First-principles data

crystal & space group & case & theory & volume [Å³ per atom] & measured \\
\hline
AlMoO₄ & #2 & - & r2SCAN meta-GGA & 10 & - \\
Ni₃TeO₆ & #2 & - & r2SCAN+U & 11 & Ni3TeO6 (R3): volume = 10.37 Å³/atom (292 K, diffraction) \\
CaCdB2O5 & Pc & - & r2SCANh & 11 & - \\
PrMg2PdSi & I4/mmm & - & r2SCAN meta-GGA & 21 & - \\
SrPtSb & #187 & - & r2SCAN meta-GGA & 27 & - \\
NiWN₂ & #63 & - & DFT (PBE) & 10 & - \\
CsFeCrO₄ & #173 & - & r2SCAN meta-GGA & 18 & - \\
ZrIrAs & #62 & no spin & DFT (PBE) & 17 & - \\
K₂MoO₄ & #88 & - & r2SCAN meta-GGA & 21 & K2MoO4 (C2/m): volume = 18.21 Å³/atom (diffraction) \\
VN & #194 & - & r2SCAN meta-GGA & 8 & VN (Fm-3m): volume = 8.77 Å³/atom (diffraction) \\
Ba₃GeTeS₄ & #62 & - & HSEsol & 30 & - \\
Rb2CuTaS4 & Fddd & - & r2SCAN meta-GGA & 28 & volume = 28.19 Å³/atom (diffraction) \\
LiMo2O4 & C2/m & - & r2SCAN+rVV10 & 10 & - \\
Pd₂SnSb & #187 & - & r2SCAN meta-GGA & 20 & - \\
Y₃Mg₂CoSi₃ & #38 & - & r2SCAN meta-GGA & 20 & - \\
La2Mg & I4/mmm & - & DFT (PBE) & 33 & - \\
Fe₆O₇F & #8 & - & r2SCAN+U & 11 & - \\
NdTl₂ & #74 & - & DFT (PBE) & 29 & - \\
Ag₂Se & #225 & - & HSE06 hybrid DFT & 22 & Ag2Se (P212121): volume = 19.80 Å³/atom (diffraction) \\
GaThI & #164 & - & r2SCAN+rVV10 & 30 & - \\
FeHf₂Ta₃O₁₂ & #119 & - & DFT (PBE) & 14 & - \\
vacancy-ordered double perovskite Cs₂ZrCl₆ & - & - & DFT (PBE) & 35 & volume = 31.50 Å³/atom (diffraction) \\
GdYbON & #160 & - & r2SCAN meta-GGA & 14 & - \\
TaCoRhAl & #216 & - & r2SCAN meta-GGA & 14 & - \\